Q: What does r²SCAN give for Heusler ErPd2In?
A: The magnetic moment is 0.8 μB/atom.

Task: estimate the PBEsol result for a (100)-oriented film of LuFe4Ge2 (roughly 10 Å in thickness, outermost Ge sites occupied by Pb).
Answer: magnetic moment 0.7 μB/atom

Task: estimate the r2SCAN+rVV10 result for the La2FeSnO6 (11-20) surface [R-3, #148] (film thickness 8.7 Å) (remark: not the ground state).
Answer: magnetic moment 0.5 μB/atom

Task: estimate the HSE06 result for Ba2Fe2OSe2F2 [I4/mmm, #139].
Answer: magnetic moment 0.9 μB/atom

Task: estimate the LDA result for a (0001)-oriented film of Fe2Co2Ge (about 12 Å thick, orientation given in the ordered crystal's axes, with nickel in place of the outermost iron).
Answer: magnetic moment 1.1 μB/atom

Task: estimate the PBEsol result for the VMo2 (001) surface [I4/mmm, #139] (film thickness 4.6 Å).
Answer: magnetic moment 0.3 μB/atom

In experiments on La2Ni7 (P63/mmc), the saturation moment per atom is 0.08556 μB (in a saturating field, 4.2 K, magnetisation extrapolated from high field).
Task: estimate the r²SCAN result for Gd2Co7-type La2Ni7.
Answer: magnetic moment 0.1 μB/atom

Task: estimate the HSE06 result for the KPrO2 (11-20) surface [R-3m, #166] (film thickness 3.6 Å).
Answer: magnetic moment 0.5 μB/atom

Task: estimate the HSE06 result for the thortveitite-type cobalt(II) pyroarsenate (110) surface (film thickness 9.9 Å).
Answer: magnetic moment 0.5 μB/atom

Task: estimate the r²SCAN result for the (010) surface of RuCo4Ni [Amm2] (7.5 Å film).
Answer: magnetic moment 1.6 μB/atom

Task: estimate the MGGAC result for Co5Pd2 [C2/m].
Answer: magnetic moment 1.4 μB/atom

Task: estimate the PBEsol+SOC result for the CoPt4 (110) surface [I4/m, #87] (film thickness 4.3 Å).
Answer: magnetic moment 0.6 μB/atom

Task: estimate the HSE06 result for WTi2VO8 [Cmmm, #65] (remark: not the ground state).
Answer: magnetic moment 0.2 μB/atom

Task: estimate the LDA result for the TaRhCoZn (110) surface [F-43m, #216] (film thickness 4.2 Å).
Answer: magnetic moment 0.0 μB/atom

Task: estimate the r²SCAN result for a (111)-oriented film of EuPd3 (roughly 7 Å in thickness, outermost Eu sites occupied by Sc).
Answer: magnetic moment 0.5 μB/atom

Q: What does PBEsol give for the PtNi3 (10-10) surface [R-3m, #166] (film thickness 5.3 Å)?
A: The magnetic moment is 0.7 μB/atom.

Task: estimate the HSE06 result for the CaCoMnGe2 (100) surface [I-4m2, #119] (film thickness 3.9 Å).
Answer: magnetic moment 1.2 μB/atom

In experiments on FeRh2Sn (I4/mmm), the saturation moment per atom is 0.925 μB (tetragonally distorted Heusler, 4.2 K).
Task: estimate the HSE06 result for tetragonal Heusler FeRh2Sn.
Answer: magnetic moment 1.1 μB/atom

Task: estimate the r²SCAN result for the Cs2VF4 (001) surface [I4/mmm, #139] (film thickness 21.9 Å) (remark: not the ground state).
Answer: magnetic moment 0.4 μB/atom

Q: What does MS-B86bl give for Ni5Pt4 [I4/mmm, #139]?
A: The magnetic moment is 0.6 μB/atom.

Task: estimate the HSE06 result for AlPtNi12Cu2 [I4/mmm, #139].
Answer: magnetic moment 0.7 μB/atom

Q: What does LDA give for Cs2IrOCl5 [Cmcm, #63]?
A: The magnetic moment is 0.2 μB/atom.

Task: estimate the GAM result for the (100) face of ferrous sulphate (FeSO4) [Pmn21, #31] (film thickness 8.9 Å) (remark: not the ground state).
Answer: magnetic moment 0.7 μB/atom

Q: What does BEEF-vdW give for corundum-type V2O3 [R-3c]?
A: The magnetic moment is 0.8 μB/atom.